DFT results

Task: estimate the DFT (PBEsol) result for orthorhombic YP (Cmcm).
Answer: volume 21.1 Å³ per atom
Experiment gives YP (Fm-3m) a volume of 22.69 Å³/atom (diffraction).

Q: What does DFT (PBEsol) give for cubic CoRuV6 (Pm-3) (-1% uniaxial strain parallel to [001])?
A: The volume is 12.6 Å³ per atom.

Q: What does rVV10 give for CH2ClI (Pna21)?
A: The volume is 19.2 Å³ per atom.
Experimentally, it has a volume of 20.71 Å³/atom (180 K, diffraction).

Q: What does N12 give for hexagonal GaFe6Si (P-6m2)?
A: The volume is 11.3 Å³ per atom.

Q: What does r2SCAN meta-GGA give for orthorhombic HfSrSe3 (Cmcm)?
A: The volume is 26.8 Å³ per atom.

Q: What does HSE06 hybrid DFT give for monoclinic SnPb5S5Se (Pm) (+2% uniaxial strain parallel to [100])?
A: The volume is 27.2 Å³ per atom.

Task: estimate the r2SCAN meta-GGA result for Pb2Hg3S2Te3 (Imm2) (at 6 GPa).
Answer: volume 25.3 Å³ per atom

Q: What does DFT (PBEsol) give for monoclinic Li2Ge2Se3 (C2/m)?
A: The volume is 23.2 Å³ per atom.

Task: estimate the r2SCAN meta-GGA result for La3Sn4Ge2 (C2/m).
Answer: volume 28.0 Å³ per atom

Task: estimate the DFT (PBEsol) result for wurtzite-derived Mg2PN3 (+1.5% uniaxial strain parallel to [001]).
Answer: volume 10.9 Å³ per atom
In experiments on unstrained Mg2PN3 (Cmc21), the volume is 10.87 Å³/atom (diffraction).

Q: What does PET-MAD-S 1.6 (machine-learned potential) give for La2GaAl2Sn (P-6m2)?
A: The volume is 25.6 Å³ per atom.

Q: What does DFT (PBEsol) give for tetragonal Mn2CaP2 (I4/mmm) ((001)-plane biaxial strain: -1%)?
A: The volume is 14.2 Å³ per atom.

Task: estimate the BEEF-vdW result for tetragonal CoRu6Si7 (P4/mmm).
Answer: volume 12.4 Å³ per atom

Task: estimate the DFT (PBEsol) result for tetragonal Pd4FeSc5 (P4/mmm).
Answer: volume 16.8 Å³ per atom

Q: What does PET-OMat-S (machine-learned potential) give for monoclinic Cr10W (C2/m)?
A: The volume is 12.1 Å³ per atom.

Task: estimate the DFT (PBEsol) result for orthorhombic FeCaOS (Cmc2_1).
Answer: volume 15.9 Å³ per atom
In experiments on FeCaOS (P63mc), the volume is 17.29 Å³/atom (293 K, diffraction).